Calculations on Ta₄GeSi (#97) (lattice fixed to that of Hf₄GeSi) with r2SCAN+rVV10 yield a mean density of states in a window of roughly ±0.2 eV centred on E_F of 0.554 states/eV per atom.
Calculations on Zr2SSe2Te (Pm) (+0.8% uniaxial strain along [001]) with HSE12 yield a calculated lowest direct bandgap of 0.816 eV.
With PBEsol, we obtain for TaPdSi (#62) a formation energy of -0.68 eV/atom.
With MACE-MPA-0 (machine-learned potential), we obtain for hexagonal zinc telluride (#186) (at a pressure of 0.5 GPa) an atomic volume of 29.6 Å³/atom. As measured, ZnTe (P63mc) at ambient pressure has a volume of 27.59 Å³/atom (diffraction).
With r2SCAN, we obtain for CdBe₃SeTe₃ (#38) a hole conductivity effective mass (directional harmonic mean) of 0.321 m0.
Calculations on ScAgTe₂ (#160) with HSE06+D3 yield a calculated energy gap of 0.94 eV.
With PBEsol, we obtain for InAlPSb (#160) (lattice fixed to that of GaAlPSb) a mean density of states in a window of roughly ±0.2 eV centred on E_F of 0.122 states/eV per atom.
Calculations on Pb2HgSn3S6 (C2/m) with SevenNet-l3i5 (machine-learned potential) (remark: without LO-TO splitting) yield a top zone-centre optical mode of 285 cm^-1.
With GW (G0W0@r2SCAN), we obtain for CaSnSe₂ (#166) (lattice fixed to that of SrSnSe₂) a calculated energy gap of 1.73 eV.
Calculations on Rh₃Pd₃Zn₃InGa₂ (#35) with r2SCAN yield an atomic volume of 14.3 Å³/atom.
Calculations on Ag₂ScGaSe₂Te₂ (#5) with PBEsol (remark: doubtful) yield an effective mass of electrons of 0.29 m0.
With optB88-vdW, we obtain for CsK₅Bi₂ (#156) a calculated energy gap of 0.00 eV.
With HSE12s, we obtain for Sn₃S₂Se₄ (#164) (+3% (0001) biaxial strain) a calculated lowest direct bandgap of 1.631 eV.
Calculations on Mg₆Hf₂ZrIn₃ (#12) with r2SCAN+SOC (remark: doubtful: it includes the strain energy of another functional's geometry) yield a mixing energy relative to Mg₂HfIn and Mg₂ZrIn in the P4/mmm structure of 0.027 meV/atom.
Calculations on Ba4AsTe2I (I4/mmm) with PBEsol yield a softest optical mode frequency at q = 0 (negative if unstable) of 38.21 cm^-1.
With PET-OMat-S (machine-learned potential), we obtain for Zn₂AlBiO₆ (#146) an atomic volume of 11.4 Å³/atom.
With HISS, we obtain for Pb₂SeTe (#25) ([010] axis strained uniaxially by +1.6%) a calculated energy gap of 0.89 eV. In experiments on unstrained PbSe0.5Te0.5 (alloy, Fm-3m), the band gap is 0.3 eV (300 K, optical gap).
With PET-MAD-S 1.6 (machine-learned potential), we obtain for SrN6 (Fddd) (at 2.5 GPa) a softest optical mode frequency at q = 0 (negative if unstable) of 27.64 cm^-1.
Calculations on BaVNiP₂ (#119) (under biaxial strain of +1.6% in the (110) plane, other dimensions fixed) with mTASK yield a mean density of states in a window of roughly ±0.2 eV centred on E_F of 0.316 states/eV per atom, an electron spin polarization in an energy window around E_F of 31.32 % and a max. atomic spin moment m_s of 1.834 Bohr magnetons.
Calculations on MoIr (#123) with SevenNet-l3i5 (machine-learned potential) yield a softest optical mode frequency at q = 0 (negative if unstable) of 84.27 cm^-1.
With r2SCAN, we obtain for Nb₂Ru₃Co (#166) (lattice fixed to that of Nb₂Fe₃Co) a calculated energy gap of 0.00 eV.
With PBEsol+D3, we obtain for Cs₃LuBrCl₅ (#1) an effective mass of electrons of 0.42 m0.
Calculations on VFe₄AlSi₂ (#166) (under biaxial strain of -2.25% in the (101̄0) plane, other dimensions fixed) with r2SCAN yield a softest optical mode frequency at q = 0 (negative if unstable) of 221.8 cm^-1.
With HSE06, we obtain for TlYTe₂ (#160) (lattice fixed to that of TlBiTe₂) a mean NN distance of 3.207 Å and an average Y-site bond length (6 nearest neighbors) of 3.109 Å.